Calculations on CrIr3 (No. 221) with DFT (PBEsol) yield a net magnetization of 0.28 Bohr magnetons per atom. With SCAN, we obtain for RbFeO6I (No. 149) a net magnetization of 0.22 Bohr magnetons per atom. Calculations on L12 VPd3 (+1% equibiaxial strain in (001), other strain components zero) with r2SCAN meta-GGA yield a net magnetization of 0.35 Bohr magnetons per atom. With HSE06 hybrid DFT, we obtain for Fe6Co (No. 166) (at p = 1.5 GPa) a net magnetization of 2.61 Bohr magnetons per atom. With SOGGA, we obtain for MoMn3Te4 (No. 215) (remark: doubtful) a net magnetization of 1.14 Bohr magnetons per atom. With optB86b-vdW, we obtain for Sn2MnTe4 (C2/m) (spins up-up-down) a net magnetization of 0.17 Bohr magnetons per atom. Calculations on manganese tetraboride (No. 71) (+2.4% equibiaxial strain in (100), other strain components zero) with r2SCAN meta-GGA yield a net magnetization of 0.13 Bohr magnetons per atom. With TASK, we obtain for BaSrScFeO6 (No. 216) (constrained to the BaSrScTiO6 lattice) a net magnetization of 0.30 Bohr magnetons per atom. Calculations on Cr3Fe3Ge2 (No. 155) (constrained to the Cr3Mo3Ge2 lattice) with r2SCAN meta-GGA yield a net magnetization of 0.84 Bohr magnetons per atom. Calculations on LuCu2O4 (I41/a) (+2% uniaxial strain along [001]) with BEEF-vdW yield a net magnetization of 0.13 Bohr magnetons per atom. Calculations on LiCa2RuO6 (No. 87) with r2SCAN+SOC yield a net magnetization of 0.10 Bohr magnetons per atom. Calculations on Cu2Sb-type manganese aluminum germanide (No. 129) (-2.25% biaxial strain parallel to (001)) with HISS yield a net magnetization of 1.06 Bohr magnetons per atom. Experiment gives unstrained MnAlGe (Cu2Sb type, P4/nmm) a saturation moment per atom of 0.567 μB. With DD-r2SCANH, we obtain for CaMnF6 (No. 225) a net magnetization of 0.38 Bohr magnetons per atom. With r2SCAN meta-GGA, we obtain for FeTaNbO6 (Cm) (spins parallel) a net magnetization of 0.44 Bohr magnetons per atom. With DFT (PBEsol), we obtain for MnFe2Si (No. 221) (remark: not the ground state) a net magnetization of 0.75 Bohr magnetons per atom. When MnFe2Si (Fm-3m) is measured, the saturation moment per atom is 0.55 μB (polycrystal, 3 K, vibrating sample magnetometry). Calculations on Sr4CrFeO6 (C2/m) (-1.6% uniaxial strain along [001]) with DFT-LDA yield a net magnetization of 0.00 Bohr magnetons per atom.